Task: estimate the r2SCAN meta-GGA result for SrRbCsS2O8 in R3m, rhombohedral.
Answer: formation energy per atom -2.21 eV atom⁻¹

Q: What does SevenNet-l3i5 (machine-learned potential) give for orthorhombic CrB (+3.6% [100]/[010] shear strain) (remark: without LO-TO splitting)?
A: The highest-frequency Γ mode without LO–TO splitting is 795 cm^-1.

When InY (Pm-3m) is measured, the volume is 27.65 Å³/atom (diffraction).
Task: estimate the BLYP result for B2 InY.
Answer: V/N 28.0 Å³/atom

Q: What does r2SCAN meta-GGA give for NbSiP in P4/nmm (+4.5% shear strain between [001] and [110])?
A: The mean nearest-neighbour distance is 2.549 Å, the shortest center-to-vertex distance in the P coordination polyhedron is 2.613 Å and the maximum first-shell P–neighbour separation r_max is 3.168 Å.

Q: What does HSE06 hybrid DFT give for CuFr5O2S in P4/mmm, tetragonal?
A: The theoretical minimum direct band gap is 1.609 eV.

Task: estimate the DFT-LDA result for MgCaSr2O4 in Cmmm, orthorhombic.
Answer: hole eff. mass (directional harmonic avg.) 0.996 m_0

Q: What does r2SCAN meta-GGA give for Rh3La2Ge in R-3m, rhombohedral (keeping the Y2Rh3Ge lattice)?
A: The room-temperature resistivity is 24.3 uOhm cm.

When Co3Mo (P63/mmc) is measured, the formation enthalpy is -21.2 kJ/mol (298 K, solid-electrolyte emf data).
Task: estimate the AM05 result for Co3Mo in Pmmn, orthorhombic (remark: doubtful: it includes the strain energy of another functional's geometry).
Answer: formation energy per atom -0.08 eV atom⁻¹

Q: What does HISS+SOC give for ZnHg2STe2 in Cm, monoclinic?
A: The theoretical minimum direct band gap is 0.663 eV.

Task: estimate the HSE06 hybrid DFT result for Mn8Pd in I4/mmm, tetragonal.
Answer: V/N 10.8 Å³/atom

Task: estimate the DFT (PBEsol) result for ordered AlP0.5As0.5 in P3m1, trigonal (ε_[0001] = +3%, uniaxial).
Answer: theoretical minimum direct band gap 1.966 eV

Q: What does DFT (PBEsol) give for Li4BaSb2 in R-3m?
A: The average electron effective mass is 0.37 m_0.

Task: estimate the r2SCAN+D4 result for Cu2SrO4 in Pmna, orthorhombic (remark: doubtful: it includes the strain energy of another functional's geometry).
Answer: formation energy per atom -1.46 eV atom⁻¹

Q: What does SevenNet-0+D3(BJ) (machine-learned potential) give for HfCaSi2O7 in C2, monoclinic?
A: The compression modulus is 137 GPa.

Task: estimate the PET-OMat-S+D3(BJ) (machine-learned potential) result for In2Te5(I).
Answer: compression modulus 20 GPa

Task: estimate the PET-OMat-S (machine-learned potential) result for WPtGe in P4/nmm.
Answer: V/N 17.0 Å³/atom